Computed values

Task: estimate the GFN1-xTB (tight binding) result for a 2D sheet of WMo2ReS8 (-1.2% biaxial strain in its plane).
Answer: density of states within about 0.2 eV of the Fermi level 0.322 states/eV per atom, energy relative to the unstrained cell 3.186 meV/atom and mean in-plane stress, positive in tension -1.317 N/m

Task: estimate the HSE06@PBE result for MgPbCl2Br2 (Cm).
Answer: calculated band gap 3.91 eV

Task: estimate the r²SCAN result for In<sub>4</sub>Ga<sub>2</sub>As<sub>3</sub>Sb<sub>3</sub> (Amm2) (+6.75% [100]/[010] shear strain).
Answer: density of states within about 0.4 eV of the Fermi level 0.288 states/eV per atom

Task: estimate the PBEsol result for dipotassium sodium aluminum hexafluoride (K<sub>2</sub>NaAlF<sub>6</sub>) (Fm-3m) (remark: doubtful).
Answer: hole mass (harmonic mean over directions) 4.175 m_e

Task: estimate the non-SCC DFTB (tight binding) result for 24R-carborundum (R3m) (6 GPa).
Answer: volume 10.3 Å³/atom
Experiment gives SiC (24-layer polytype, R3m) at ambient pressure a volume of 10.37 Å³/atom (diffraction).

Task: estimate the r²SCAN result for CaSnHf2O6 (Amm2).
Answer: volume 13.5 Å³/atom

Task: estimate the PBE+D3(BJ) result for HfPtSe4 (P2/m) (-3% biaxial strain in the (100) plane).
Answer: longest distance from Hf to its first shell of neighbours 2.650 Å and strain normal to the (100) plane 2.765 %

Task: estimate the rSCAN result for Ba<sub>2</sub>SnTiO<sub>6</sub> (P4/mmm) (input structure in space group P4/mmm) (remark: doubtful: it includes the strain energy of another functional's geometry).
Answer: formation energy -2.94 eV/atom

Task: estimate the RPBE result for La4Y2O9 (C2/m) (-2.25% biaxial strain in the (100) plane, other dimensions held) (remark: doubtful).
Answer: mean electron effective mass 1.57 m_e

Task: estimate the PBE result for FeNiB2 (Pmc21) (-1.5% uniaxial strain along [100]).
Answer: energy relative to the unstrained cell 2.056 meV/atom and uniaxial stress, positive in tension -4.604 GPa

Q: What does PBEsol give for vacancy-ordered double perovskite potassium hexachlorohafnate(IV) (remark: without LO-TO splitting)?
A: The highest zone-center phonon frequency is 344 cm-1.

Q: What does TPSS give for In3AlP4 (R3m)?
A: The calculated band gap is 1.23 eV.
In the lab, In3AlP4 (alloy, P63mc) shows a band gap of 2.05 eV (nanostructure, 300 K, cathodoluminescence).

Task: estimate the PBEsol result for zinc monoxide (ZnO) (P4<sub>2</sub>/mnm) ((001) in-plane biaxial strain of +3%, no out-of-plane cell relaxation).
Answer: mean electron effective mass 0.13 m_e
Experimentally, unstrained ZnO (P63mc) has an electron mass of 0.24 m_e (298 K).

Task: estimate the PBE result for O'3-NaNiO2 (C2/m).
Answer: volume 10.2 Å³/atom
As measured, NaNiO2 (C2/m) has a volume of 9.98 Å³/atom (diffraction).

Q: What does SevenNet-l3i5 (machine-learned potential) give for antifluorite Be<sub>2</sub>Si (+1% (001) biaxial strain)?
A: The energy relative to the unstrained cell is 0.449 meV/atom and the mean in-plane stress, positive in tension is 0.604 GPa.

Task: estimate the rev-vdW-DF2 result for WMoTe<sub>4</sub> (P-6m2) (1.5 GPa).
Answer: mean electron effective mass 0.43 m_e

Q: What does PBEsol give for CoNi2Cu2 (R3m) (-0.5% biaxial strain in the (0001) plane)?
A: The lattice constant a is 2.455 Å, the lattice constant c is 30.60 Å, the density is 9.469 g/cm³, the mean distance to the nearest neighbour is 2.439 Å, the shortest distance from Cu to its first shell of neighbours is 2.455 Å and the longest distance from Cu to its first shell of neighbours is 2.520 Å.

Task: estimate the r2SCAN+D3(BJ) result for Mg<sub>3</sub>H<sub>4</sub>O<sub>5</sub> (P-3m1) (under uniaxial strain of -1% in the [1-100] direction).
Answer: mean electron effective mass 0.46 m_e

Task: estimate the LDA result for PbSnSTe (P4/mmm).
Answer: formation energy -0.38 eV/atom

Task: estimate the PBE result for Ni<sub>2</sub>SeO (P4/mmm) (7.5 GPa).
Answer: net magnetic moment 0.27 μB/atom

Task: estimate the PBE result for TaMoCo6 (P4/mmm) (+4.5% biaxial strain in the (001) plane).
Answer: volume 12.3 Å³/atom

Q: What does PBEsol give for PdRu<sub>5</sub>GeSi<sub>5</sub> (Pmm2) (at the lattice parameters of PdNi<sub>5</sub>GeSi<sub>5</sub>)?
A: The mean distance to the nearest neighbour is 2.281 Å and the mean distance from the Ru site to its 10 nearest neighbours is 2.551 Å.

Task: estimate the rev-vdW-DF2 result for Ga2Ge4O11 (P-1).
Answer: calculated band gap 1.75 eV

Q: What does r2SCAN+D3(BJ) give for CdMgSn2O6 (R3) (-2.4% biaxial strain in the (11-20) plane) (remark: doubtful: it includes the strain energy of another functional's geometry)?
A: The energy relative to the unstrained cell is -3.729 meV/atom.

Task: estimate the PBEsol result for Zn<sub>3</sub>STe<sub>2</sub> (I4/mmm).
Answer: formation energy -0.23 eV/atom

Q: What does MACE-MPA-0 (machine-learned potential) give for In<sub>2</sub>GeSiO<sub>7</sub> (Cm) ((100) in-plane biaxial strain of +1.5%, no out-of-plane cell relaxation)?
A: The lowest optical phonon at the zone centre (negative if imaginary) is 95.99 cm⁻¹.

Q: What does rSCAN give for a sheet of WS2 (+4.5% uniaxial strain along a shortest lattice vector)?
A: The ionization energy is 5.86 eV.

Task: estimate the SevenNet-0 (machine-learned potential) result for In2GaNAs2 (Imm2).
Answer: lowest optical phonon at the zone centre (negative if imaginary) 42.62 cm⁻¹

Task: estimate the PBE+U result for a nanosheet of CrOI (remark: not the ground state).
Answer: net magnetic moment 1.00 μB/atom

Q: What does r²SCAN give for YAl<sub>3</sub>Sb<sub>4</sub> (Pmm2)?
A: The density of states within about 0.2 eV of the Fermi level is 0.325 states/eV per atom.

Q: What does r²SCAN give for RuWCN (P3m1)?
A: The density of states within about 0.2 eV of the Fermi level is 0.451 states/eV per atom.

Q: What does SevenNet-l3i5 (machine-learned potential) give for ZnReS<sub>4</sub> (P2/m) (3 GPa) (remark: doubtful: it relaxed to a cell whose proportions differ from the given one's by over 8%)?
A: The volume is 16.5 Å³/atom.